DFT results

According to LDA, ordered Sn0.75Si0.25C [P-43m] has a formation energy of 0.6 eV per atom.
At the HSE06@PBE level, ordered Ga0.75Al0.25P0.5As0.5 [Cm] shows a computed smallest direct gap of 1.816 eV.
At the PBE level, the (11-20) surface of AlBAs2 [R3m] (5.5 Å film) shows an ionization energy of 4.3 eV.
According to r2SCAN, Si4C3Ge [P-43m] has a lattice constant a of 4.661 Å.
At the r2SCAN+rVV10 level, a 2D sheet of TiVP2Te6 [C2] (thickness 1 layer) shows a magnetic moment of 0.3 μB per atom.
At the GFN1-xTB (tight binding) level, InGa3P2As2 [Fmm2] shows a volume of 24 Å³ per atom.
At the PBEsol level, the point defect Al_Zn (site 4 of 5) in magnesium zinc oxide MgZn5O6 [Cm] (site fraction 1/15) shows a lattice constant a of 11.81 Å, a lattice constant b of 3.240 Å, a lattice constant c of 7.642 Å, a mean distance from the doped site to its 4 nearest neighbours of 1.801 Å and a change in volume per atom of -0.007 %.
According to PBEsol, BP (11-20) [R-3m] (9.7 Å thick film) has an ionization energy of 5.3 eV.
According to PBEsol, Y6Sc4InGaN12 [C2/m] has a hole mass (harmonic mean over directions) of 0.402 m_e.
At the vdW-DF-cx level, NaBa3N [P63/mmc] shows a density of states within about 0.2 eV of the Fermi level of 0.703 states/eV per atom.
According to PBEsol, AgGaNBr [R3m] has a volume of 17 Å³ per atom.
At the LDA level, TaNbS2Se2 [P-6m2] (remark: doubtful) shows a density of states within about 0.4 eV of the Fermi level of 0.676 states/eV per atom.
At the r2SCAN level, MoSiC2 (11-20) [P3m1] (9.4 Å thick film) shows a surface energy of 2.0 J/m².
At the WC level, ordered Mg0.2Cd0.2Zn0.6S (11-20) [R3m] (5.8 Å thick film) shows a computed smallest direct gap of 2.909 eV.
At the PBEsol0 level, the barium zirconium oxide BaZrO3 [I4/mcm] shows a computed band gap of 5.5 eV. Experiment gives BaZrO3 (cubic perovskite, Pm-3m) a band gap of 5.3 eV.
At the r2SCAN level, a sheet of Hf2ZrSe6 shows an electron affinity of 5.0 eV.
According to LAK, a (001)-oriented surface of indium niobium oxide InNbO4 [P2/c] (10.3 Å thick film) (remark: doubtful: it includes the strain energy of another functional's geometry) has a surface energy of 1.4 J/m².
At the GFN1-xTB (tight binding) level, the point defect Cl_S in 2H-WS2 [P63/mmc] (+2.4% (0001) epitaxial strain, dopant fraction 1/16) shows a computed widest gap near the Fermi level of 1.211 eV and a computed gap between filled and empty levels of 0.000 eV. As measured, undoped WS2 (2H, P63/mmc) has a band gap of 1.35 eV (single crystal, 300 K, indirect, optical absorption).
At the PBEsol level, the magnesium manganese tin germanide MgMn6Sn5Ge [P6mm] shows a magnetic moment of 1.0 μB per atom.
According to PBE+D3(BJ), the point defect Vac_H^0 in a sheet of LiOH (24 atoms per supercell, pure elements as reference) has a formation energy of 2.9 eV.
According to PBEsol, M'-YTaO4 (010) [P2/c] (16.3 Å thick film) has a computed band gap of 4.1 eV. In experiments on bulk YTaO4 (P2/c), the band gap is 5.1 eV (powder, absorption edge and luminescence excitation).
At the PBE level, TiSiC2 [P3m1] (remark: doubtful) shows a static dielectric constant of 23.
At the PBE0 level, a (11-20)-oriented surface of potassium yttrium fluoride KYF4 [R-3m] (10.1 Å thick film) shows a computed band gap of 8.9 eV.
According to PBEsol, a (001)-oriented surface of titanium vanadium nitride Ti2VN3 [I4/mmm] (12.5 Å thick film) has a surface energy of 1.2 J/m².